Calculated properties

1. CS₂Zr₂ in I4/mmm, No. 139: DFT-LDA mean atomic volume 19.6 Å^3/atom
2. Al₄GaP₅ in Imm2, No. 44: MACE-MPA-0+D3(BJ) (machine-learned potential) mean atomic volume 20.2 Å^3/atom
3. Tm2Hf2Mn4Si7 in I4/mmm: DFT (PBE) mean atomic volume 15.2 Å^3/atom
4. InSbSe₃ in R3m, No. 160, under biaxial strain of -1.5% in the (0001) plane: DFT-LDA mean atomic volume 24.5 Å^3/atom
5. Al₄As₂NP in Pmm2, No. 25: PBE+D3(BJ) mean atomic volume 19.9 Å^3/atom
6. CuPt-ordered AlAs₂Ga, +0.75% strain applied along the [0001] axis: GFN1-xTB (tight binding) mean atomic volume 22.9 Å^3/atom
7. Mo₂SSe₃ in P3m1, No. 156: PET-OMat-S+D3(BJ) (machine-learned potential) mean atomic volume 19.1 Å^3/atom
8. BaCaCd₂O₄ in P4/mmm, No. 123: MACE-MPA-0 (machine-learned potential) mean atomic volume 16.5 Å^3/atom
9. Cu3Ag3Sn2 in Pmm2, -1% biaxial strain in the (001) plane: DFT (PBEsol) mean atomic volume 16.0 Å^3/atom
10. CrFe₃Si₄ in R3, No. 146: PET-OMat-S (machine-learned potential) mean atomic volume 11.3 Å^3/atom
11. CaIrO3 in Cmcm, +1.6% biaxial strain in the (001) plane: DFT (PBEsol) mean atomic volume 11.4 Å^3/atom; vs measured: unstrained CaIrO3 (Cmcm): volume = 11.34 Å³/atom (diffraction)
12. SnGe3Se2Te2 in C2/m: MACE-MPA-0 (machine-learned potential) mean atomic volume 26.0 Å^3/atom
13. RbCu4Te3 in P4/mmm, +1.5% biaxial strain in the (001) plane: r2SCAN meta-GGA mean atomic volume 24.2 Å^3/atom
14. As₂Nb₃P₄Ta₃ in Cm, No. 8: DFT (PBE) mean atomic volume 16.5 Å^3/atom
15. Cr₂CuK₃O₈ in P3̄m1, No. 164: SevenNet-0 (machine-learned potential) mean atomic volume 15.5 Å^3/atom
16. Fe4As in P-43m: DFT (PBE) mean atomic volume 15.4 Å^3/atom
17. Fe₂Hf in Fd3̄m, No. 227, alternating spin-up and spin-down (001) planes: DFT (PBEsol) mean atomic volume 13.1 Å^3/atom
18. rock-salt NaCl in Fm3̄m, No. 225, under 3 GPa: PET-OMat-S+D3(BJ) (machine-learned potential) mean atomic volume 19.8 Å^3/atom; vs measured: NaCl (Fm-3m) at ambient pressure: volume = 21.99 Å³/atom (293 K, diffraction)
19. Ba₂O₆SnTi in P4/mmm, No. 123, under biaxial strain of -0.8% in the (100) plane: DFT (PBEsol) mean atomic volume 13.3 Å^3/atom
20. As₂InOTa in C2/m, No. 12, under 12 GPa: DFT (PBEsol) mean atomic volume 18.3 Å^3/atom
21. Al₃InP₄ in P4̄3m, No. 215: DFT (PBEsol) mean atomic volume 21.6 Å^3/atom
22. O₈Si₃Sn in C2/m, No. 12, under biaxial strain of +1% in the (010) plane: PET-OMat-S (machine-learned potential) mean atomic volume 9.2 Å^3/atom
23. Al₂O₉Sc₃Ti in P4/mmm, No. 123: SevenNet-l3i5 (machine-learned potential) mean atomic volume 10.4 Å^3/atom
24. ZnSiN₂ (zinc silicon nitride) in R3̄m, No. 166, under biaxial strain of -3% in the (0001) plane: SevenNet-l3i5 (machine-learned potential) mean atomic volume 8.5 Å^3/atom
25. Cd₂Ta₂O₇ (cadmium pyrotantalate) in Fd3̄m, No. 227: MACE-MPA-0 (machine-learned potential) mean atomic volume 13.3 Å^3/atom; vs measured: volume = 12.71 Å³/atom (diffraction)
26. HfSn3S8 in P2/m, +0.5% biaxial strain in the (001) plane: PBE+D3(BJ) mean atomic volume 22.5 Å^3/atom
27. Cu4Zn4AsP3 in P-43m: DFT (PBE) mean atomic volume 15.8 Å^3/atom
28. GeO₄Sn in F4̄3m, No. 216: MACE-MPA-0 (machine-learned potential) mean atomic volume 25.5 Å^3/atom
29. Co₂CrO₆Pd₃ in C2/m, No. 12, under biaxial strain of +0.75% in the (001) plane: PET-OMat-S (machine-learned potential) mean atomic volume 11.1 Å^3/atom
30. HfRuSi₄ in Amm2, No. 38, under 4 GPa: DFT (PBE) mean atomic volume 14.5 Å^3/atom
31. antifluorite Rb2Se in Fm-3m: PET-MAD-S 1.6 (machine-learned potential) mean atomic volume 43.2 Å^3/atom; vs measured: volume = 42.97 Å³/atom (diffraction)
32. hexagonal lanthanum oxysulphide, +1.2% strain applied along the [0001] axis: MACE-MPA-0 (machine-learned potential) mean atomic volume 20.0 Å^3/atom; vs measured: unstrained La2O2S (P-3m1): volume = 19.70 Å³/atom (diffraction)